Ag1 Pd2 Pt2 Sr1 (Imm2, no. 44)
functional: DFT-r2SCAN
V/N: 18.5 Å^3/atom

Y2ScN3 (Immm)
functional: DFT-HSE06
V/N: 13.5 Å^3/atom

Be1 Br3 Cs1 (Cmc2_1, no. 36)
functional: DFT-r2SCAN
V/N: 33.8 Å^3/atom

Ag1 Ga2 I1 S3 (Cm, no. 8)
functional: DFT-HSE06
V/N: 25.1 Å^3/atom

antiperovskite La3InO (Pm-3m)
functional: PET-OMAD-S (machine-learned potential)
V/N: 25.7 Å^3/atom

A-type Y2O3 (P-3m1), +1.6% biaxial strain in the (0001) plane
functional: DFT-PBEsol
V/N: 13.4 Å^3/atom
measured: unstrained Y2O3 (Ia-3): volume 15.07 Å³/atom (298 K, diffraction)

Pd1 Pt1 Se4 (C2/m, no. 12), biaxially strained by -0.75% in the (100) plane
functional: HSE06+D3(BJ)
V/N: 18.7 Å^3/atom

Ga1 H6 Y1 (R-3m, no. 166)
functional: HISS
V/N: 8.6 Å^3/atom

Ag1 Al4 Au4 Sr2 Zn1 (C2/m, no. 12), at a pressure of 2 GPa
functional: PET-MAD-S 1.6 (machine-learned potential)
V/N: 20.3 Å^3/atom

Be3 Hg1 Se4 (P-43m, no. 215)
functional: DFT-PBEsol
V/N: 19.6 Å^3/atom

In3NSb2 (P3m1)
functional: DFT (LDA)
V/N: 27.0 Å^3/atom

alpha-AgGaO2 (R-3m), at 10 GPa
functional: DFT-r2SCAN
V/N: 11.4 Å^3/atom
measured: AgGaO2 (Pna21) at ambient pressure: volume 13.59 Å³/atom (293 K, diffraction)

YTeCl (P4/nmm)
functional: PET-OMat-S+D3(BJ) (machine-learned potential)
V/N: 24.6 Å^3/atom

Co3 Ni1 Ru2 Ta2 (C2/m, no. 12)
functional: DFT-HSE06
V/N: 12.7 Å^3/atom

H1 K1 Se1 (R3m, no. 160)
functional: DFT-r2SCAN
V/N: 25.7 Å^3/atom

Ge1 Ir1 Mn2 (P4/mmm, no. 123)
functional: DFT-HSE06
V/N: 14.5 Å^3/atom

zinc blende MgTe
functional: PET-OMAD-S (machine-learned potential)
V/N: 33.4 Å^3/atom
measured: MgTe (P63mc): volume 33.00 Å³/atom (diffraction)

Ag1 Cu1 In2 Ni1 (Cm, no. 8)
functional: DFT-HSE06
V/N: 17.7 Å^3/atom

Ag1 Hf2 Zr1 (P4/mmm, no. 123)
functional: DFT-PBEsol
V/N: 20.4 Å^3/atom

Ag1 Al1 Ga2 La1 (I-4m2, no. 119)
functional: DFT-PBEsol
V/N: 19.9 Å^3/atom

V2S3 (R-3c), at 6 GPa
functional: HISS
V/N: 14.3 Å^3/atom

Mg2Cd3HgTe6 (P3m1)
functional: DFT (LDA)
V/N: 33.5 Å^3/atom

Ba2 Cu3 S5 (Cmmm, no. 65)
functional: PET-MAD-S 1.6 (machine-learned potential)
V/N: 23.9 Å^3/atom

Al2 Ga3 N4 Sb1 (R3m, no. 160)
functional: OFR2
V/N: 14.0 Å^3/atom